Simulation summary

Experimentally, Nb5Si3 (I4/mcm) at ambient pressure has a volume of 15.91 Å³/atom (diffraction). r2SCAN+D3(BJ)-ATM gives Nb₅Si₃ (I4/mcm, tetragonal) (P = 12 GPa) a volume of 15.2 Å^3/atom.
DFT-PBEsol gives MnFePtNi (P4mm, tetragonal) (P = 6 GPa) (remark: not the ground state) a volume of 12.4 Å^3/atom.
PET-OMat-S (machine-learned potential) gives Co₂IrNi₂Al₅ (Amm2, orthorhombic) a volume of 12.3 Å^3/atom.
HSE12 gives Ti₂Ge (I4/mcm, tetragonal) a volume of 15.9 Å^3/atom.
DFT-PBEsol gives CoAgAl₆ (P6̄m2, hexagonal) a volume of 15.6 Å^3/atom.
r2SCAN+SOC gives LaZnGa (Imm2) a volume of 22.5 Å^3/atom.
MACE-MPA-0 (machine-learned potential) gives TaNbC₂ (P3̄m1, trigonal) (P = 12 GPa) a volume of 12.7 Å^3/atom.
r2SCAN+D3(BJ) predicts that ZrTaSTe₃ (P3m1, trigonal) has a volume of 26.6 Å^3/atom.